| Formula | Symmetry | Case | lab value | Theory | Remark | Result |
|---|---|---|---|---|---|---|
| (001)-oriented Ruddlesden-Popper PbBa2O4 surface | I4/mmm | thickness t = 19.9 Å | - | PBEsol | - | CBM depth below vacuum 2.71 eV |
| HfZrO4 | C2/m | sheet, 1 layer | - | HSE06@PBE | - | CBM depth below vacuum 2.63 eV |
| Mg3SeO6 | R-3 | - | - | PBEsol | - | density 4.012 g cm⁻³; mean NN distance 1.876 Å; a 8.398 Å; lattice parameter c 10.08 Å; mean Se–neighbor distance (6 nearest neighbors) 1.809 Å |
| TaHfCN | R3m | V_{N}^0 center, 28-atom supercell, referenced to the pure elements | - | LDA | - | formation enthalpy 3.02 eV |
| TiZrSe4 | - | 2D sheet | - | r²SCAN | - | CBM depth below vacuum 5.48 eV |
| NiO8ICl | R3 | - | - | rVV10 | - | highest spin magnetic moment among all atomic sites 1.524 Bohr magnetons |
| 2H-SnS2 | P-3m1 | 2D sheet, 1 layer thick | SnS2 (P-3m1): electron affinity = 4.2 eV | r2SCAN+rVV10 | - | CBM depth below vacuum 5.19 eV |
| C3Si | P-4m2 | Si_{C}^0 center (next to 2 C and 2 Si), (001)-oriented, in-plane biaxial strain of +1%, supercell size 32 atoms | - | MS2 | - | computed largest gap near E_F 0.895 eV; computed gap between the highest occupied and lowest unoccupied levels 0.895 eV |
| (11-20)-oriented MoVN2 surface | P-6m2 | thickness t = 7.1 Å | - | LDA | - | DOS near E_F (about ±0.2 eV) 0.579 states/eV per atom |
| (11-20)-oriented SnCSi6 surface | R3m | thickness t = 7.5 Å | - | LDA | - | electron work function 4.59 eV |
| Sn3S2TeSe3 | - | 2D sheet | - | PBE+D3 | doubtful | CBM depth below vacuum 5.36 eV |
| CSi3 | P-4m2 | V_{C}^0 center, 32-atom simulation cell, Si-rich chemical potentials | - | PET-OMAD-S (machine-learned potential) | - | formation enthalpy 1.87 eV |
| (010)-oriented Ni2BaAs2 surface | C2/m | thickness t = 8.4 Å | - | PBEsol | - | electron work function 3.88 eV |
| CrI3 | - | 2D sheet | - | vdW-DF2 | - | computed band gap 1.31 eV |
| Pd3P2S8 | P-3m1 | 2D sheet, 2-layer | Pd3P2S8 (P-3m1): optical gap = 2.57 eV (nanostructure, 2 layers, UV-Vis absorption onset) | PBE0@PBE | - | computed band gap 3.57 eV |
| Mg4ZnO5 | I4/m | (110) surface, 14.2 Å film | - | PBE | - | CBM depth below vacuum 2.29 eV |